First-principles data

crystal; space group; system; functional; atomic volume [A^3/atom]; experiment
ScGa₂AlN₄; Pmm2; [100] axis strained uniaxially by +1%; SevenNet-l3i5 (machine-learned potential); 12; -
SrYGa₄; I4̄m2; -; HSE06; 23; -
CdInAsS; R3m; [0001] axis strained uniaxially by -1.5%; r²SCAN-L; 27; -
Ti₂Pt₂InSb; I4̄2d; -; PBEsol; 19; -
Mg₃BeP₂N₆; P1; -; r2SCAN; 10; -
TiWVC₃; P3m1; ε_biax = +1% in the (101̄0) plane; r2SCAN; 10; -
molybdenum dinitride; P6₃/mmc; [112̄0] axis strained uniaxially by +2.4%; r²SCAN+rVV10; 10; -
NaMgBN₂; I4̄m2; -; PBEsol; 15; -
In₂GaAlSb₃P; Cm; -; vdW-DF; 33; -
HfTaWMo; Pmmm; -; PET-MAD-S 1.6 (machine-learned potential); 18; -
PtAl3; P-3m1; -; revTPSS; 16; -
Li₂Ga; Cmcm; [010] axis strained uniaxially by -1%; PET-MAD-S 1.6 (machine-learned potential); 15; unstrained Li2Ga (Cmcm): volume 15.83 Å³/atom (diffraction)
Pb₄Ge₃Sn; Cm; -; r2SCAN; 31; -
V₅Cr; Cmmm; -; N12; 13; -
SrMg₂Bi₂; P3̄m1; -; r2SCAN; 32; -
InGaB₂P₄; Amm2; -; PBEsol; 17; -